Calculations on AlSb with r2SCAN yield a polycrystalline Poisson's ratio ν (Hill average) of 0.257, an empirically predicted hardness HV of 4.882 GPa, an isotropic aggregate VP of 4.866 km s⁻¹, a polycrystalline shear wave velocity of 2.782 km s⁻¹ and an elastic Debye temperature θD of 297.6 K. As measured, it has a Poisson's ratio of 0.26 (polycrystal, 298 K), a Knoop hardness of 4 GPa, a longitudinal speed of sound of 4.85 km/s (298 K), a transverse speed of sound of 2.84 km/s and a Debye temperature of 292 K (zincblende, 300 K).
Calculations on Ag with GFN1-xTB (tight binding) yield a G_VRH of 23.27 GPa, an isotropic Young's modulus in the Voigt–Reuss–Hill (VRH) scheme of 65.29 GPa, a stiffness matrix element C11 of 131.7 GPa, a stiffness matrix element C12 of 102.5 GPa and a stiffness matrix element C44 of 31.78 GPa. As measured, it has a shear modulus of 30.3 GPa (fcc), a Young's modulus of 76 GPa (fcc), a C11 of 124 GPa (A1, single crystal, 298 K, adiabatic), a C12 of 93.4 GPa (A1, single crystal, 298 K, adiabatic) and a C44 of 43.7 GPa (single crystal).
Calculations on ScNaInHg (P4/nmm) with PBEsol yield a near-Fermi-level density of states (DOS, window half-width ≈ 0.2 eV) of 0.523 states/eV per atom.
With PBEsol, we obtain for BaPbSr₂Hf₄O₁₂ (#139) (-0.5% (001) biaxial strain) (remark: doubtful) a harmonic average of the effective mass of holes over crystal directions of 1.269 m₀.
Calculations on ZrSi (#65) with MACE-MPA-0 (machine-learned potential) yield a V/N of 18 Å³ per atom. Measurements on ZrSi (Cmcm) find a volume of 17.49 Å³/atom (diffraction).
With PBEsol, we obtain for ZrW₂ (#227) (-1.2% uniaxial deformation along [111]) an a of 7.566 angstrom, a crystal density of 14.08 g/cc, an average nearest-neighbour interatomic distance of 2.812 angstrom, a minimum first-shell distance around W of 2.661 angstrom, a longest W bond length in the first coordination shell of 2.689 angstrom and a mean transverse strain ε_trans of 0.383 %. Experiment gives unstrained ZrW2 (C15 Cu2Mg type, Fd-3m) a = 7.615 Å. Experiment gives unstrained ZrW2 (Cu2Mg type, Fd-3m) a density of 14.31 g/cm³.
With PBEsol, we obtain for ordered Si₀.₅Ge₂.₅N₄ (#6) (uniaxially strained by -1.5% along [010], zero transverse strain) an electron band mass of 0.30 m₀.
Calculations on Hf₃Ge₃N₈ (#174) with LDA yield an electron band mass of 0.33 m₀.
With PBEsol, we obtain for SrTl (Pm-3m) a crystal density of 7.466 g/cc, an average nearest-neighbour interatomic distance of 3.481 angstrom, an a of 4.020 angstrom and an average nearest-neighbor distance at the 8-coordinate Sr site of 3.481 angstrom. When SrTl (Pm-3m) is measured, a = 4.024 Å (CsCl type).
Calculations on TaAl2 (P6222) (at 8 GPa) with r2SCAN yield a computed bandgap of 0.0 eV.
With PBE, we obtain for half-Heusler TiNiSn a polycrystalline Poisson's ratio ν (Hill average) of 0.269, an isotropic aggregate VP of 5.506 km s⁻¹, a polycrystalline shear wave velocity of 3.094 km s⁻¹ and an elastic Debye temperature θD of 394.4 K. In experiments on TiNiSn (F-43m), the Poisson's ratio is 0.271 (half-Heusler, polycrystal, hot-pressed) and the Debye temperature is 417 K (calorimetric, low-temperature specific heat).
With PBEsol, we obtain for ordered Sn₁.₅Ge₁.₅N₄ (#174) (-2% (0001) biaxial strain) an energy relative to the unstrained structure of 8.179 meV per atom and a mean in-plane stress σ∥ (positive = tensile) of -4.561 GPa.
Calculations on SnSi₅C₆ (#146) (-0.8% (0001) biaxial strain) with PBEsol yield an electron band mass of 0.38 m₀.
Calculations on trigonal Te (P3221) (+1.6% uniaxial strain along [1-100]) with PBEsol (remark: without LO-TO splitting) yield a highest optical phonon frequency at Γ of 127 cm⁻¹. When unstrained Te (P3121) is measured, the highest zone-centre phonon is 141.2 cm⁻¹ (powder, Raman).
With PET-OMAD-S (machine-learned potential), we obtain for In (#221) (1 GPa) a V/N of 27 Å³ per atom. Experimentally, In (I4/mmm) at ambient pressure has a volume of 26.02 Å³/atom (diffraction).
Calculations on LiTaO₃ (#167) with mBJ yield an electron band mass of 0.79 m₀.
Calculations on wurtzite HgS (P63mc) (-1.2% uniaxial strain along [11-20]) with Stillinger-Weber (force field) (remark: without LO-TO splitting) yield a highest optical phonon frequency at Γ of 351 cm⁻¹. In the lab, unstrained HgS (P3121) shows a highest zone-centre phonon of 342 cm⁻¹ (Raman and infrared spectroscopy).
With HSE06@PBE, we obtain for Se (#152) (strained +1.2% in shear between [0001] and [112̄0]) a computed bandgap of 1.0 eV. As measured, unstrained Se (grey (trigonal), P3121) has a band gap of 1.8 eV.
Calculations on FePtPd₂ (#225) with BLYP yield a magnetization M of 1.0 μB/atom.
With SevenNet-l3i5 (machine-learned potential), we obtain for CoSi (Pnma) a V/N of 12 Å³ per atom.
Calculations on In₄N₃P (#156) with PBE+D3 yield a near-Fermi-level density of states (DOS, window half-width ≈ 0.2 eV) of 0.098 states/eV per atom.
With PBE, we obtain for HfSi₃O₈ (#10) an average nearest-neighbor distance at the 6-coordinate Hf site of 2.046 angstrom.
Calculations on ordered W₀.₅Mo₀.₅N (#194) (+3% uniaxial deformation along [11̄00]) with PBEsol yield a near-Fermi-level density of states (DOS, window half-width ≈ 0.2 eV) of 0.364 states/eV per atom and a tension-positive uniaxial stress of 14.67 GPa.
Calculations on FeAlO₃ (#148) with PBE+U yield a magnetization M of 0.0 μB/atom. When FeAlO3 (orthorhombic, Pna21) is measured, the saturation moment per atom is 0.08 μB (powder, approximate, spontaneous magnetization per Fe).
Calculations on Fe2Co2N (P4/mmm) (-2.4% biaxial strain in the (001) plane) with PBE yield a V/N of 10 Å³ per atom.
With r2SCAN, we obtain for Rb₂Co₄Zn₂O₇ (#136) a magnetization M of 0.0 μB/atom.
With SevenNet-l3i5 (machine-learned potential), we obtain for L12 ScGa₃ (remark: without LO-TO splitting) a highest optical phonon frequency at Γ of 198 cm⁻¹.
Calculations on ZrTe (#187) (+0.75% (0001) biaxial strain) with MACE-MPA-0 (machine-learned potential) (remark: without LO-TO splitting) yield a highest optical phonon frequency at Γ of 183 cm⁻¹.
With PBE, we obtain for YSc2N3 (Immm) (at 4 GPa) a min. optical phonon freq. at Γ (imag. as negative) of 159.8 cm⁻¹.
With PET-OMAD-S (machine-learned potential), we obtain for In₄Se₃ (#58) (+1.2% (001) biaxial strain) a V/N of 27 Å³ per atom.
Calculations on AgTlTeO3 (Iba2) (+3.38% shear strain between [100] and [010]) with PBE yield a harmonic average of the effective mass of holes over crystal directions of 4.106 m₀.
Calculations on AgCrO₂ (#12) with MACE-MPA-0 (machine-learned potential) (remark: doubtful) yield a V/N of 13 Å³ per atom. Measurements on AgCrO2 (R-3m) find a volume of 11.90 Å³/atom (diffraction).